Calculated properties

In experiments on unstrained GaAs (F-43m), the highest zone-centre phonon is 267.5 cm⁻¹ (zone-centre TO phonon). GFN1-xTB (tight binding) gives zinc-blende GaAs (F-43m) (+2% biaxial strain in the (001) plane) (remark: without LO-TO splitting) a highest zone-center phonon frequency of 207 cm⁻¹.
GGA-PBEsol predicts that MnPtNi6 (Fm-3m) has a volume of 11.3 Å³ per atom.
PET-OMat-S (machine-learned potential) gives K3NaAu8 (P3m1) a volume of 23.0 Å³ per atom.
Measurements on unstrained ZnO (P63mc) find a Poisson's ratio of 0.348 (ceramic, 298 K, 1.8% porosity), a longitudinal speed of sound of 6.4 km/s (300 K) and a transverse speed of sound of 3 km/s. Measurements on unstrained ZnO (wurtzite, P63mc) find a Debye temperature of 416 K (calorimetric, low-temperature limit). GGA-PBEsol predicts that ZnO (R-3m) (on the lattice of NiO) has an elastic constant C44 of 109.2 GPa, a Poisson's ratio (Hill average) of 0.355, a longitudinal speed of sound in a polycrystal of 7.456 km/s, a transverse speed of sound in a polycrystal of 3.534 km/s and an elastic Debye temperature of 574.6 K.
GGA-PBEsol gives ordered Hf0.75Ti0.25C (Pmmm, orthorhombic) (+2% biaxial strain in the (001) plane) a longest distance from C to its first shell of neighbours of 2.318 Å and a strain normal to the (001) plane of -0.976 %.
GGA-PBEsol predicts that InGaB2N4 (P2/m, monoclinic) has a hole mass (harmonic mean over directions) of 0.697 m_e, a shear modulus (Hill average) of 42.41 GPa, a Young's modulus (Hill average) of 116.7 GPa, a Poisson's ratio (Hill average) of 0.376 and a longitudinal speed of sound in a polycrystal of 6.625 km/s.
HSE06@PBE gives SiGe5N8 (Pm) (+3% biaxial strain in the (001) plane) a theoretical band gap of 3.03 eV.
In the lab, PbF2 (Fm-3m) shows a band gap of 5.84 eV (298 K, reflectance). HSE06@PBE gives PbF2 (Fm-3m) a theoretical smallest direct gap of 5.884 eV.
GGA-PBEsol predicts that NbTaCN (P3m1, trigonal) (remark: without LO-TO splitting) has a highest zone-center phonon frequency of 687 cm⁻¹.
revTPSS gives ordered CdSe0.5Te0.5 (Ima2, orthorhombic) a theoretical band gap of 0.52 eV.
rSCAN predicts that MgHgPb3Te5 (R3m, rhombohedral) (at 2 GPa) has a volume of 30.7 Å³ per atom.
MACE-MPA-0 (machine-learned potential) gives AlIn6As7 (Cm, monoclinic) an elastic Debye temperature of 225.7 K.
GGA-PBE gives ordered Na0.25Rb0.75H (Pmmm, orthorhombic) (-1% uniaxial strain along [010]) a mean electron effective mass of 0.49 electron masses.
HSE predicts that a two-dimensional (2D) nanosheet of GeBi2Te4 has an electron affinity of 4.06 eV.
MACE-MPA-0 (machine-learned potential) predicts that Mo2Fe2NiSi4 (P3m1) has a volume of 13.9 Å³ per atom.
GGA-PBE gives Al2Sc2YN5 (R3m, rhombohedral) (at 6 GPa) (remark: doubtful: the gap is so narrow that the bands may be inverted) a mean electron effective mass of 0.31 electron masses.
SevenNet-l3i5 (machine-learned potential) predicts that TaB (Fm-3m, cubic) (remark: without LO-TO splitting) has a highest zone-center phonon frequency of 556 cm⁻¹.
optB88-vdW gives SnPbY2O6 (R32, rhombohedral) a volume of 15.6 Å³ per atom.
r²SCAN gives Y2La4O9 (C2/m, monoclinic) a hole mass (harmonic mean over directions) of 1.988 m_e.
MACE-MPA-0 (machine-learned potential) predicts that Hf2PbBaO6 (Pmm2, orthorhombic) has a lowest optical phonon at the zone centre (negative if imaginary) of 28.75 cm⁻¹.
r²SCAN gives MgNiTi2O6 (R3) a net magnetic moment of 0.20 μB per atom.
As measured, MgO (Fm-3m) has a longitudinal speed of sound of 9.661 km/s (periclase, polycrystal, 298 K, ultrasonic interferometry), a transverse speed of sound of 6.05 km/s (298 K) and a Debye temperature of 941 K. MACE-MPA-0 (machine-learned potential) predicts that MgO (Fm-3m, cubic) has a longitudinal speed of sound in a polycrystal of 9.299 km/s, a transverse speed of sound in a polycrystal of 5.739 km/s and an elastic Debye temperature of 885.6 K.
PBE+D3(BJ) gives ordered MoSe1.5Te0.5 (P3m1, trigonal) (-1% biaxial strain in the (0001) plane) a lowest optical phonon at the zone centre (negative if imaginary) of 31.22 cm⁻¹.
GFN1-xTB (tight binding) predicts that AlGaInP3 (Imm2, orthorhombic) (-1% biaxial strain in the (001) plane) has an energy relative to the unstrained cell of 1.382 meV/atom and a mean in-plane stress, positive in tension of -0.973 GPa.
PBE+D3 predicts that Ca5OSe4 (I4/mmm, tetragonal) has a volume of 24.0 Å³ per atom.
SevenNet-l3i5 (machine-learned potential) gives ordered In0.625Sc0.375N (P-4, tetragonal) a volume of 15.5 Å³ per atom.
GGA-PBEsol predicts that K2Sn2Se5 (C2/c) has a hole mass (harmonic mean over directions) of 0.996 m_e.
LDA predicts that CaBaZr2O6 (Amm2) (remark: doubtful) has a hole mass (harmonic mean over directions) of 2.286 m_e.
GGA-PBEsol gives LuBa2Cu3O7 (Pmmm) a formation energy of -1.92 eV per atom.
GGA-PBE predicts that Li3HgB4C4 (P2/m) has a density of states within about 0.4 eV of the Fermi level of 0.188 states/eV per atom.
LDA predicts that ordered Mg0.5Zn0.5Cu3 (P4/mmm, tetragonal) has a density of states within about 0.2 eV of the Fermi level of 0.287 states/eV per atom.
AM05 gives AlCu (R-3m) a density of states within about 0.2 eV of the Fermi level of 0.335 states/eV per atom and a mean Fermi velocity of 9.266 10⁵ m/s.